{"compound": "trigonal ordered Hg0.375Mg0.625S0.875Se0.125", "space_group": "P3m1", "system": "-1% biaxial strain in the (0001) plane", "method": "r²SCAN", "lattice parameter along the a axis [angstrom]": 4.071, "length of lattice vector c [angstrom]": 26.82, "ρ_calc [g/cc]": 4.429, "mean nearest-neighbour (NN) spacing [angstrom]": 2.475, "shortest Se–X distance (X in the first shell) [angstrom]": 2.517, "longest Se–X distance (X = first-shell neighbor) [angstrom]": 2.655}
{"compound": "Sr2RhAl", "space_group": "R3m", "method": "r²SCAN", "lattice parameter along the a axis [angstrom]": 4.283, "length of lattice vector c [angstrom]": 25.14, "ρ_calc [g/cc]": 3.807, "mean nearest-neighbour (NN) spacing [angstrom]": 2.884}
{"compound": "tetragonal AlAgSiTe4", "space_group": "I-4", "method": "HSE06", "lattice parameter along the a axis [angstrom]": 6.167, "length of lattice vector c [angstrom]": 11.43, "ρ_calc [g/cc]": 5.146, "mean nearest-neighbour (NN) spacing [angstrom]": 2.584, "shortest Ag–X distance (X in the first shell) [angstrom]": 2.813, "longest Ag–X distance (X = first-shell neighbor) [angstrom]": 2.813}
{"compound": "orthorhombic V-Ir-Rh compound V2IrRh", "space_group": "Cmmm", "method": "r²SCAN", "lattice parameter along the a axis [angstrom]": 5.737, "unit-cell edge length b [angstrom]": 6.709, "length of lattice vector c [angstrom]": 5.603, "ρ_calc [g/cc]": 12.23, "mean nearest-neighbour (NN) spacing [angstrom]": 2.481, "shortest Ir–X distance (X in the first shell) [angstrom]": 2.629}
{"compound": "orthorhombic Ni-Pd-In compound NiPdIn2", "space_group": "Pmm2", "system": "-1% biaxial strain in the (001) plane", "method": "r²SCAN", "lattice parameter along the a axis [angstrom]": 3.182, "unit-cell edge length b [angstrom]": 4.473, "length of lattice vector c [angstrom]": 13.63, "ρ_calc [g/cc]": 10.13, "mean nearest-neighbour (NN) spacing [angstrom]": 2.719, "shortest Ni–X distance (X in the first shell) [angstrom]": 2.672}
{"compound": "brookite TiO2", "method": "r²SCAN", "lattice parameter along the a axis [angstrom]": 5.151, "unit-cell edge length b [angstrom]": 9.195, "length of lattice vector c [angstrom]": 5.459, "ρ_calc [g/cc]": 4.104, "mean nearest-neighbour (NN) spacing [angstrom]": 1.889, "shortest O–X distance (X in the first shell) [angstrom]": 1.871, "expt.": "a = 9.19 Å (oP24, on the paper's own axes), density 4.1 g/cm³ (brookite, specific gravity)"}
{"compound": "TaSi2C3", "space_group": "P3m1", "system": "at 6 GPa", "method": "r²SCAN", "lattice parameter along the a axis [angstrom]": 3.133, "length of lattice vector c [angstrom]": 15.94, "ρ_calc [g/cc]": 6.694, "mean nearest-neighbour (NN) spacing [angstrom]": 1.923}
{"compound": "arsenopyrite-type RhSb2", "system": "-1.2% uniaxial strain along [100]", "method": "r²SCAN", "lattice parameter along the a axis [angstrom]": 6.577, "unit-cell edge length b [angstrom]": 6.617, "length of lattice vector c [angstrom]": 6.730, "ρ_calc [g/cc]": 8.707, "mean nearest-neighbour (NN) spacing [angstrom]": 2.624, "shortest Sb–X distance (X in the first shell) [angstrom]": 2.601, "expt.": "RhSb2 (P21/c): a = 6.616, b = 6.56, c = 6.686 Å (powder, on the paper's own axes); unstrained RhSb2 (P21/c): density 8.89 g/cm³ (X-ray density)"}
{"compound": "Cr2Hf2C3", "space_group": "C2/m", "method": "r²SCAN", "lattice parameter along the a axis [angstrom]": 10.70, "unit-cell edge length b [angstrom]": 3.106, "length of lattice vector c [angstrom]": 5.201, "ρ_calc [g/cc]": 10.19, "mean nearest-neighbour (NN) spacing [angstrom]": 2.037, "angle between the a and c axes of the conventional cell [deg]": 110.4}
{"compound": "hexagonal scandium germanide Sc5Ge3", "space_group": "P63/mcm", "system": "+3% biaxial strain in the (0001) plane", "method": "r²SCAN", "lattice parameter along the a axis [angstrom]": 8.174, "length of lattice vector c [angstrom]": 5.826, "ρ_calc [g/cc]": 4.361, "mean nearest-neighbour (NN) spacing [angstrom]": 2.818, "shortest Ge–X distance (X in the first shell) [angstrom]": 2.786, "longest Ge–X distance (X = first-shell neighbor) [angstrom]": 3.426, "expt.": "unstrained Sc5Ge3 (hexagonal, P63/mcm): a = 7.94, c = 5.88 Å"}
{"compound": "BaCu2O2", "space_group": "I41/amd", "system": "-3% biaxial strain in the (110) plane", "method": "HSE06", "lattice parameter along the a axis [angstrom]": 5.805, "length of lattice vector c [angstrom]": 9.761, "ρ_calc [g/cc]": 6.004, "mean nearest-neighbour (NN) spacing [angstrom]": 1.972, "shortest O–X distance (X in the first shell) [angstrom]": 1.829, "longest O–X distance (X = first-shell neighbor) [angstrom]": 1.829, "expt.": "unstrained BaCu2O2 (I41/amd): a = 5.722, c = 10.064 Å (diffraction)"}
{"compound": "orthorhombic Lu-Pd-Al compound LuPdAl", "space_group": "Pnma", "system": "-3% uniaxial strain along [001]", "method": "r²SCAN", "lattice parameter along the a axis [angstrom]": 6.832, "unit-cell edge length b [angstrom]": 4.417, "length of lattice vector c [angstrom]": 7.441, "ρ_calc [g/cc]": 9.123, "mean nearest-neighbour (NN) spacing [angstrom]": 2.621, "shortest Pd–X distance (X in the first shell) [angstrom]": 2.542}